Q: What does AM05 give for Sn₂SiGeO₈ (space group Pmmm) (under biaxial strain of -1% in the (001) plane)?
A: The calculated smallest valence-to-conduction band gap at the same k-point is 0.621 eV.

Q: What does HSEsol give for KBiTi₂O₆ (space group Fm-3m)?
A: The calculated smallest valence-to-conduction band gap at the same k-point is 3.202 eV.
When K0.5Bi0.5TiO3 (alloy, P4mm) is measured, the optical gap is 3.01 eV (ceramic, direct, (αhν)^2 plot, UV-visible Tauc plot).

Task: estimate the DFT-r2SCAN result for KTlBr₂ (space group P-3m1).
Answer: calculated smallest valence-to-conduction band gap at the same k-point 3.714 eV

Q: What does PBEsol+D3(BJ) give for disilicon dinitride oxide (space group Cmc2₁) (under biaxial strain of -1.6% in the (001) plane)?
A: The calculated smallest valence-to-conduction band gap at the same k-point is 5.360 eV.

Q: What does DFT-r2SCAN give for HgInGaTe₄ (space group I-4) (under biaxial strain of +2.25% in the (001) plane)?
A: The calculated smallest valence-to-conduction band gap at the same k-point is 0.998 eV.

Q: What does PBE0@PBE give for AlB₃P₄ (space group Imm2)?
A: The calculated smallest valence-to-conduction band gap at the same k-point is 1.766 eV.

Task: estimate the r2SCAN+rVV10 result for Hf2Zr2SnS10 (space group P-3m1) (+1.5% biaxial strain in the (0001) plane).
Answer: calculated smallest valence-to-conduction band gap at the same k-point 1.633 eV

Q: What does PBEsol+D3 give for CSiO₄ (space group I4₁md) (ε = +2.4% along [110], all other strain components zero)?
A: The calculated smallest valence-to-conduction band gap at the same k-point is 4.492 eV.

Q: What does HSE06@PBE give for Hf₂ZrS₆ (space group C2/m)?
A: The calculated smallest valence-to-conduction band gap at the same k-point is 1.922 eV.

Task: estimate the DFT-HSE06 result for ScGa₂AlO₆ (space group Cm).
Answer: calculated smallest valence-to-conduction band gap at the same k-point 5.151 eV

Q: What does B3LYP give for tetragonal perovskite barium metatitanate (under biaxial strain of +3% in the (100) plane)?
A: The calculated smallest valence-to-conduction band gap at the same k-point is 4.007 eV.
Experimentally, unstrained BaTiO3 (P4mm) has a smallest direct gap of 3.05 eV (298 K, optical absorption).

Q: What does GW (G0W0@PBE) give for ordered Al₀.₂₅Ga₀.₇₅N (space group P-43m)?
A: The calculated smallest valence-to-conduction band gap at the same k-point is 3.446 eV.
Measurements on Al0.25Ga0.75N (alloy, P63mc) find a band gap of 3.95 eV (film, 106 nm, 300 K, spectroscopic ellipsometry).

Q: What does AM05 give for rutile titanium(IV) oxide (ε = +2% along [001], all other strain components zero)?
A: The calculated smallest valence-to-conduction band gap at the same k-point is 1.797 eV.
In experiments on unstrained TiO2 (rutile, P42/mnm), the smallest direct gap is 3.2 eV.

Task: estimate the r2SCAN+rVV10 result for h-boron nitride (at 2 gigapascals).
Answer: calculated smallest valence-to-conduction band gap at the same k-point 3.967 eV
In experiments on BN (hexagonal (h-BN), P63/mmc), the smallest direct gap is 6.45 eV (film, doped, 300 K, photocurrent excitation spectroscopy).

Q: What does revPBE give for YScO3 (space group P63/mmc) (+2.4% biaxial strain in the (10-10) plane, other dimensions held)?
A: The calculated smallest valence-to-conduction band gap at the same k-point is 3.232 eV.

Task: estimate the HSE06+D3(BJ) result for ordered Sc₀.₇₅Ga₀.₂₅N (space group R-3m) (with the lattice vectors of Sc₃InN₄).
Answer: calculated smallest valence-to-conduction band gap at the same k-point 2.765 eV

Q: What does PBE+D3(BJ) give for CdCl2 (space group R-3m) (-1.5% uniaxial strain along [1-100])?
A: The calculated smallest valence-to-conduction band gap at the same k-point is 3.634 eV.
Measurements on unstrained CdCl2 (R-3m) find a band gap of 6.4 eV (single crystal, near-normal-incidence reflectance).

Q: What does HSE06@PBE give for CsBaI₃ (space group Pnma) (ε = -2.25% along [001], all other strain components zero)?
A: The calculated smallest valence-to-conduction band gap at the same k-point is 4.673 eV.

Q: What does DFT-PBE give for HfZrTi₂O₈ (space group Pmm2)?
A: The calculated smallest valence-to-conduction band gap at the same k-point is 2.239 eV.

Q: What does DFT-PBEsol give for Ti₂CO₂ (space group I-4m2) (+3% axial strain in the [100] direction)?
A: The calculated smallest valence-to-conduction band gap at the same k-point is 0.806 eV.

Q: What does PBE0@PBE give for Ca2ZnO3 (space group P-6m2)?
A: The calculated smallest valence-to-conduction band gap at the same k-point is 4.008 eV.

Q: What does GW (G0W0@PBE) give for Ti₂N₂O (space group Cmc2₁) (applied [100]–[001] shear of +3.6%)?
A: The calculated smallest valence-to-conduction band gap at the same k-point is 3.479 eV.

Q: What does HSE06@PBE give for SnGeSi₂O₈ (space group Immm)?
A: The calculated smallest valence-to-conduction band gap at the same k-point is 4.044 eV.

Task: estimate the HSE06@PBE result for ordered Mg₀.₇₅Zn₀.₂₅Se (space group Cmmm).
Answer: calculated smallest valence-to-conduction band gap at the same k-point 1.513 eV

Task: estimate the DFT-PBEsol result for InGa₂P₃ (space group Imm2) (at 1 gigapascals).
Answer: calculated smallest valence-to-conduction band gap at the same k-point 1.289 eV

Task: estimate the rSCAN result for beryllium dichloride (space group Fm-3m).
Answer: calculated smallest valence-to-conduction band gap at the same k-point 2.645 eV

Q: What does GLLB-SC give for t-hafnium(IV) oxide?
A: The calculated smallest valence-to-conduction band gap at the same k-point is 7.874 eV.
In the lab, HfO2 (monoclinic, P21/c) shows a smallest direct gap of 5.61 eV (powder, 300 K, diffuse reflectance).

Task: estimate the HSE06@PBE result for KNaS (space group Pnma).
Answer: calculated smallest valence-to-conduction band gap at the same k-point 3.681 eV

Q: What does GW (G0W0@PBE) give for NaNbS₂ (space group P6₃/mmc)?
A: The calculated smallest valence-to-conduction band gap at the same k-point is 1.787 eV.

Q: What does rev-vdW-DF2 give for ordered W₀.₂₅Mo₀.₇₅S₂ (space group Pmm2)?
A: The calculated smallest valence-to-conduction band gap at the same k-point is 1.450 eV.

Task: estimate the HSE06@PBE result for ordered Sb₂Se₀.₅Te₂.₅ (space group P1) (+3% equibiaxial strain in (100), other strain components zero).
Answer: calculated smallest valence-to-conduction band gap at the same k-point 0.526 eV

Q: What does HSE06@PBE give for InGa₂AlP₄ (space group Pm) (+1% axial strain in the [001] direction)?
A: The calculated smallest valence-to-conduction band gap at the same k-point is 1.993 eV.